Simulation summary

* Al8CaY3 in R3m, -1% equibiaxial strain in (0001): r²SCAN a-axis lattice constant 5.520 angstrom, c-axis lattice parameter 27.38 angstrom, crystal density 3.604 g cm⁻³, average nearest-neighbour interatomic distance 2.916 angstrom, shortest Al–X distance (X in the first shell) 2.749 angstrom, maximum distance from Al to its first-shell neighbors 2.801 angstrom
* BaCu2Bi4 in Cmmm: r²SCAN+D3(BJ) a-axis lattice constant 4.617 angstrom, lattice constant b 18.23 angstrom, c-axis lattice parameter 4.649 angstrom, crystal density 9.340 g cm⁻³, average nearest-neighbour interatomic distance 2.851 angstrom, shortest Cu–X distance (X in the first shell) 2.543 angstrom
* Au5GeZn4 in P4/mmm, 4 GPa: PBEsol a-axis lattice constant 3.119 angstrom, c-axis lattice parameter 15.80 angstrom, crystal density 14.25 g cm⁻³, average nearest-neighbour interatomic distance 2.698 angstrom, shortest Au–X distance (X in the first shell) 2.677 angstrom, maximum distance from Au to its first-shell neighbors 3.119 angstrom
* HfNbF6 in Fm-3m: r²SCAN a-axis lattice constant 8.281 angstrom, crystal density 4.508 g cm⁻³, average nearest-neighbour interatomic distance 2.026 angstrom, shortest F–X distance (X in the first shell) 2.011 angstrom, maximum distance from F to its first-shell neighbors 2.129 angstrom
* CaCuRuSi2 in I-4m2: r²SCAN a-axis lattice constant 4.017 angstrom, c-axis lattice parameter 10.11 angstrom, crystal density 5.309 g cm⁻³, average nearest-neighbour interatomic distance 2.525 angstrom, shortest Ru–X distance (X in the first shell) 2.380 angstrom, maximum distance from Ru to its first-shell neighbors 2.380 angstrom
* SnTaTi2 in P4_2/mmc, -1% equibiaxial strain in (001): r²SCAN a-axis lattice constant 5.180 angstrom, c-axis lattice parameter 5.326 angstrom, crystal density 9.190 g cm⁻³, average nearest-neighbour interatomic distance 2.666 angstrom, shortest Ta–X distance (X in the first shell) 2.663 angstrom, maximum distance from Ta to its first-shell neighbors 3.179 angstrom
* Fe4GaIr2Ru2Ti4Zn3 in Fmm2, 6 GPa: r²SCAN a-axis lattice constant 8.396 angstrom, lattice constant b 8.387 angstrom, c-axis lattice parameter 11.92 angstrom, crystal density 10.03 g cm⁻³, average nearest-neighbour interatomic distance 2.540 angstrom, shortest Fe–X distance (X in the first shell) 2.501 angstrom
* NaSbS2 in C2/c: PBEsol a-axis lattice constant 8.036 angstrom, lattice constant b 8.074 angstrom, c-axis lattice parameter 6.812 angstrom, crystal density 3.768 g cm⁻³, average nearest-neighbour interatomic distance 2.576 angstrom, ∠(a, c) of the conventional cell 123.6 deg; vs measured: a = 8.23, b = 8.25, c = 6.84 Å (on the paper's own axes); NaSbS2 (β, NaCl type, high-temperature modification, Fm-3m): density 3.6 g/cm³ (X-ray density)
* BrFO2 in Cc, 2 GPa: HSE06+D3 a-axis lattice constant 8.795 angstrom, lattice constant b 5.033 angstrom, c-axis lattice parameter 6.224 angstrom, crystal density 3.581 g cm⁻³, average nearest-neighbour interatomic distance 1.649 angstrom, shortest Br–X distance (X in the first shell) 1.590 angstrom
* BaPd2Sb2Zr in P-3m1, +3% equibiaxial strain in (0001): r²SCAN a-axis lattice constant 4.718 angstrom, c-axis lattice parameter 8.024 angstrom, crystal density 7.351 g cm⁻³, average nearest-neighbour interatomic distance 2.946 angstrom, shortest Sb–X distance (X in the first shell) 2.796 angstrom, maximum distance from Sb to its first-shell neighbors 3.549 angstrom
* FN5Y6 in C2/m, +1% equibiaxial strain in (001): r²SCAN a-axis lattice constant 6.067 angstrom, lattice constant b 10.50 angstrom, c-axis lattice parameter 5.976 angstrom, crystal density 5.776 g cm⁻³, average nearest-neighbour interatomic distance 2.377 angstrom, shortest N–X distance (X in the first shell) 2.326 angstrom
* Co2GaHf2Pt2Zn in P-4m2, uniaxially strained by +2.25% along [110]: PBEsol a-axis lattice constant 4.397 angstrom, c-axis lattice parameter 6.076 angstrom, crystal density 14.15 g cm⁻³, average nearest-neighbour interatomic distance 2.669 angstrom, shortest Hf–X distance (X in the first shell) 2.665 angstrom, maximum distance from Hf to its first-shell neighbors 2.680 angstrom